Calculated properties

PBEsol run on K2LuGaO4 in P2/m finished: theoretical VBM–CBM gap = 2.34 eV
r2SCAN+D3(BJ) run on Sc2GeS4 in R-3m (remark: without LO-TO splitting) finished: highest Γ-point phonon frequency = 378 1/cm
LDA run on CdMg₂Se₂Te in Cmc2₁ finished: electron band mass = 0.13 m_0
LDA run on Fe₃PtNi₂ in P3m1 finished: DOS within ~0.2 eV of EF = 1.076 states/eV per atom, spin polarization near the Fermi level = -55.60 %, largest local magnetic moment (spin contribution) = 2.652 Bohr magnetons
LDA run on La₂SeF₂Cl₂ in R3̄m, ε_[11̄00] = +2.4%, uniaxial finished: average volume per atom = 21.4 Å³/atom
SCAN+rVV10 run on Cd₂BiSbO₆ in R3̄ finished: electron band mass = 0.75 m_0
HSE12 run on Sr2MnTeO6 in Fm-3m (remark: not the ground state) finished: theoretical VBM–CBM gap = 2.91 eV
LDA run on ScCu₄Al in F4̄3m finished: DOS within ~0.2 eV of EF = 0.176 states/eV per atom
r2SCAN+SOC run on Al₃P₂Sb in Cm finished: theoretical Eg (direct) = 1.126 eV
r2SCAN+D3(BJ) run on Mg4AsPN6 in Cm finished: E_form = -0.94 eV per atom
HSE12s run on aluminum niobate in I4₁md, shear strain of +2.25% between the [001] and [100] directions finished: theoretical Eg (direct) = 4.058 eV, strain energy per atom = 2.136 meV/atom, τ = 2.998 GPa
r²SCAN run on NaAg₂AlF₆ in Fm3̄m finished: E_form = -2.65 eV per atom
r2SCAN+rVV10 run on Ni4GaGe3 in Im-3m finished: E_form = -0.09 eV per atom
WC run on LiAg₃In₂Cl₆ in C2 finished: orientationally averaged effective hole mass (harmonic average) = 1.205 m_0
PBEsol run on Y₃Au₂Zn in P4/mmm (remark: without LO-TO splitting) finished: highest Γ-point phonon frequency = 166 1/cm
r²SCAN run on Be₃Hg₂ZnS₆ in P3m1 finished: lowest optical phonon frequency at Γ (imaginary shown as negative) = 11.28 1/cm
HSE06 run on NbCu₂ in P6/mmm finished: lowest optical phonon frequency at Γ (imaginary shown as negative) = 105.9 1/cm
HISS+SOC run on HgMg₂S₂Se in R3m finished: incompressibility = 59 GPa
HSE06 run on GaAl3N3As in P3m1, -2.4% biaxial strain in the (0001) plane finished: DOS within ~0.2 eV of EF = 0.094 states/eV per atom, half-trace of the in-plane stress tensor (compression negative) = -7.886 GPa
r²SCAN run on CuGePSe in R3m (remark: without LO-TO splitting) finished: highest Γ-point phonon frequency = 383 1/cm
r²SCAN run on Li₂CdSiSe₂STe in Cm, (001) in-plane biaxial strain of +0.8% finished: strain energy per atom = 0.553 meV/atom, half-trace of the in-plane stress tensor (compression negative) = 0.450 GPa
optB88-vdW run on Ba₂MgIn₃ in Cm finished: DOS within ~0.2 eV of EF = 0.569 states/eV per atom
r2SCAN+rVV10 run on Mg₂Zn₂SnPbO₈ in C2/m finished: average volume per atom = 11.7 Å³/atom
AM05 run on MnReAl10 in Imm2 finished: E_form = -0.17 eV per atom
LDA run on Ag₂CdSiSSe₃ in Cm finished: Hill-averaged shear modulus GH = 17.14 GPa, VRH Young's modulus = 47.21 GPa, Poisson's ratio (Voigt–Reuss–Hill average) = 0.378, longitudinal wave velocity of the polycrystalline aggregate = 3.970 km/s, polycrystalline transverse sound velocity = 1.761 km/s
r²SCAN run on CaHgSe2 in R-3m finished: theoretical VBM–CBM gap = 0.97 eV
HSE06 run on chalcopyrite silver aluminum selenide, under an applied pressure of 1.5 GPa finished: theoretical VBM–CBM gap = 2.39 eV; vs expt.: AgAlSe2 (I-42d) at ambient pressure: band gap = 2.5 eV
PBEsol run on AuTi2As3 in P-4m2 finished: C33 = 203.2 GPa, C44 = 16.38 GPa, Poisson's ratio (Voigt–Reuss–Hill average) = 0.359
MACE-MPA-0 (machine-learned potential) run on TaNiSi in F4̄3m, under an applied pressure of 5 GPa finished: lowest optical phonon frequency at Γ (imaginary shown as negative) = 203.9 1/cm
r²SCAN run on SnGeSi4 in P3m1, at 8 GPa finished: a-axis length = 3.889 angstrom, unit-cell parameter c = 9.587 angstrom, crystal density = 4.016 g cm⁻³, mean nearest-neighbor separation = 2.348 angstrom, minimum first-shell coordination distance d_min of Si = 2.283 angstrom, longest center-to-vertex distance in the Si coordination polyhedron = 2.514 angstrom
rSCAN run on LaRhH₆ in R3̄m (remark: doubtful: it includes the strain energy of another functional's geometry) finished: E_form = -0.54 eV per atom
MACE-MPA-0+D3(BJ) (machine-learned potential) run on ordered Sn₀.₅Ge₀.₅O₂ in I4̄m2 finished: average volume per atom = 12.4 Å³/atom